Calculated properties

[HSE06 with spin-orbit coupling] Sb14Te13Se8 in R-3: calculated E_gap = 0.00 eV
[r²SCAN+rVV10] Ba2SnAs2 in P21/c: calculated E_gap = 0.61 eV
[an optimally tuned hybrid with spin-orbit coupling] wolframite-type MgWO4 in P2/c: calculated E_gap = 5.55 eV [expt.: band gap 4.06 eV (wolframite, monoclinic)]
[hybrid DFT (HSE06)] Sm2MnRhO6 in P-1 (remark: 4f levels left out): calculated E_gap = 2.17 eV
[DFT (r2SCAN)] Ti8CN3 in C2/m: calculated E_gap = 0.00 eV
[DFT (r2SCAN)] LiSbF6 in R-3: calculated E_gap = 6.18 eV
[r²SCANh] Mg16In8AsP7N32 in Cm: calculated E_gap = 3.10 eV
[hybrid DFT (HSE06)] PbAl2O4 in Ama2: calculated E_gap = 5.32 eV